Calculated properties

Crystal, Symmetry, experiment, Functional, n, n_max − n_min
W4Ta2Er4TlRbO24, "P-1, No. 2", -, "PBE0, of the electrons alone, at long wavelengths", 1.647, 0.008
rubidium lead trifluoride, "R3c, No. 161", -, "r2SCAN, of the electrons alone, at long wavelengths", 1.625, 0.001
ordered Mg1.5Cd0.5Zn2Si3As6S, "P1, No. 1", -, "r2SCANh, of the electrons alone, at long wavelengths", 2.914, 0.053
WTi5O13, "C2, No. 5", -, "HSE06, of the electrons alone, at long wavelengths", 2.411, 0.114
Ba3SrNiO5, P4/nmm, -, "HSE06, on the structure from r2SCAN+U, of the electrons alone, at long wavelengths", 1.950, 0.003
V2RhCrCa4O12, "P-1, No. 2", -, "HSE06, on the structure from r2SCAN+U, of the electrons alone, at long wavelengths", 2.614, 0.031
Na3Mg6ScP6O24, "R-3c, No. 167", -, "r2SCAN, of the electrons alone, at long wavelengths", 1.667, 0.047
ordered Cd0.5Zn0.5P2, "P4_1, No. 76", -, "HSEsol, of the electrons alone, at long wavelengths", 2.904, 0.110
LaScO3, R3c, "LaScO3 (Pnma): refractive index 2.15 (film, ellipsometry at 400 nm)", "PBE0, of the electrons alone, at long wavelengths", 2.070, 0.073
TaRbCs2O4, "R-3, No. 148", -, "PBE0, of the electrons alone, at long wavelengths", 1.587, 0.014
aluminum(III) oxide, "Cm, No. 8", "Al2O3 (sapphire, R-3c): refractive index 1.77 (visible), size of the birefringence 0.008 (single crystal, at 1053 nm)", "r2SCAN, of the electrons alone, at long wavelengths", 1.684, 0.036
W4Zn4Na2SiO16F6, "C2/m, No. 12", -, "r2SCANh, of the electrons alone, at long wavelengths", 1.886, 0.280
TiCr2O5, "C2/c, No. 15", -, "PBEsol+U, of the electrons alone, at long wavelengths", 2.669, 0.153
SnTa2MoTeSe2S3, P-1, -, "r2SCAN, of the electrons alone, at long wavelengths", 3.848, 0.537
Hf(SeO3)2, P-3, -, "r2SCAN, of the electrons alone, at long wavelengths", 1.891, 0.202
Cu2(BF4)F3, P-1, -, "HSE06, on the structure from r2SCAN+U+rVV10, of the electrons alone, at long wavelengths", 1.448, 0.087
K4TaNb3O8F8, P2/c, -, "r2SCANh, of the electrons alone, at long wavelengths", 1.740, 0.375
ferric niobate, "Pmmn, No. 59", -, "HSE06, on the structure from r2SCAN+U, of the electrons alone, at long wavelengths", 2.387, 0.104
Hf3CN2F10, "C2/m, No. 12", -, "r2SCANh, of the electrons alone, at long wavelengths", 1.516, 0.314
Mg3BaGeN4, "Cm, No. 8", -, "r2SCAN, of the electrons alone, at long wavelengths", 2.363, 0.052
UPdS2, "P2_1/c, No. 14", -, "PBEsol+U, on the structure from r2SCAN, of the electrons alone, at long wavelengths", 4.175, 0.540
Ti5Cr4GeO18, "P-1, No. 2", -, "HSEsol, of the electrons alone, at long wavelengths", 2.301, 0.147
Mo3Ti4Zn3O20, "P2/c, No. 13", -, "r2SCANh, of the electrons alone, at long wavelengths", 2.343, 0.203
Ti4HgCa3O12, "P2_1/m, No. 11", -, "r2SCANh, of the electrons alone, at long wavelengths", 2.352, 0.045